| crystal | space group | system | experimental value | method | result |
|---|---|---|---|---|---|
| Gd(OH)₃ | P6₃/m | - | - | Meep, on r2SCAN with the gap of HSE06 | extinction ratio of the wire grid at 193 nm 4.7 dB; transmittance of the wire-grid polariser at a wavelength of 193 nm 73 % |
| Na₆GaGe₂(0001) surface | R3̄m | - | - | r2SCAN+rVV10 | surface energy σ 0.37 J m-2 |
| LiGe₃SbTe₅ | R3m | - | - | Boltzmann equation in r2SCAN+rVV10 | relative coherence contribution to the lattice thermal conductivity at 300 K (BTE, r2SCAN) 24.00 %; r2SCAN Boltzmann-transport lattice thermal conductivity anisotropy (highest/lowest direction) at 300 K 2.62; minimum over directions of the lattice thermal conductivity κl at 300 K from r2SCAN Boltzmann transport 0.48 W m⁻¹ K⁻¹; average phonon linewidth-to-frequency ratio at 300 K from the Boltzmann transport equation with r2SCAN 6.00 %; average κL at 300 K (BTE, r2SCAN) 1.00 W m⁻¹ K⁻¹ |
| Ir₂NbAl | Fm3̄m | - | - | r2SCAN | density 13.69 g cm⁻³; formation energy with respect to competing phases 274 meV/atom; cohesive energy per atom 6.67 eV/atom |
| MnIr₂(310) surface | Cm | - | - | r2SCAN | surface energy σ 2.45 J m-2 |
| Ba₂SmSbO₆(111) surface | Fm3̄m | - | - | r2SCAN+rVV10 | surface energy σ 1.74 J m-2 |
| CaMgO2 | R-3m | temperature: 300 | - | Boltzmann equation in r2SCAN+U | average lattice thermal conductivity at 300 K (r2SCAN+U) 14.77 W m⁻¹ K⁻¹; lattice thermal conductivity along the least conductive direction at 300 K (BTE, r2SCAN+U) 14.03 W m⁻¹ K⁻¹; r2SCAN+U Boltzmann-transport phonon thermal conductivity anisotropy factor (highest/lowest direction) at T = 300 K 1.16; average phonon linewidth-to-frequency ratio at 300 K from the Boltzmann transport equation with r2SCAN+U 1.76 %; coherence fraction κC/κL at 300 K (r2SCAN+U, BTE) 1.99 % |
| ZrPd | Cmcm | compare: elements | ZrPd (Cm): formation enthalpy -122.6 kJ/mol (high-temperature mixing calorimetry at 1400 K) | LDA | LDA equilibrium volume 18.06 Å3/atom; E_form calculated within the LDA -0.683 eV/atom |
| RbLaFe4As4 | P4/mmm | - | - | r2SCAN | E_f -0.56 eV/atom |
| BaSrCaP2 | Cmc21 | - | - | Boltzmann equation in r2SCAN+rVV10 | relative coherence contribution to the lattice thermal conductivity at 300 K (BTE, r2SCAN) 5.89 %; r2SCAN Boltzmann-transport lattice thermal conductivity anisotropy (highest/lowest direction) at 300 K 1.36; minimum over directions of the lattice thermal conductivity κl at 300 K from r2SCAN Boltzmann transport 1.68 W m⁻¹ K⁻¹; average phonon linewidth-to-frequency ratio at 300 K from the Boltzmann transport equation with r2SCAN 2.10 %; r²SCAN+rVV10 κl,avg at T = 300 K 1.99 W m⁻¹ K⁻¹ |
| Cu₂MgSiS₄(001) surface | I4̄2m | - | - | r2SCAN+rVV10 | E_vac − E_VBM 5.13 eV |
| CaYCu₃ | Cmcm | wavelength: 633, thickness: 10 | - | r2SCAN | plasma energy (minimum over polarisation directions) 3.90 eV; ratio of the second-largest to the largest principal plasma energy 0.84; optical reflectivity at a wavelength of 633 nm 73 %; Q_LSP (−ε′/ε″) at 633 nm 1.27; lightness index L* 84; a* 4 |
| MgZn3Se4 | P-43m | - | - | r2SCAN | magnetic moment 0.00 μ_B/atom |
| YZrPt6 | P4/mmm | - | - | the Boltzmann equation for a metal (r2SCAN, scaled by Ziman's formula, with PBEsol's spin-orbit correction) | phonon-limited electrical resistivity at 77 K from the Ziman formula 3.23 micro-ohm cm |
| Ga₂SiTe | I4̄2d | - | - | perturbation theory (r2SCAN) | optical dielectric constant (AMSET input) 12.3 |
| YWC₂(101) surface | Pnma | - | - | r2SCAN | workfunction 2.70 eV |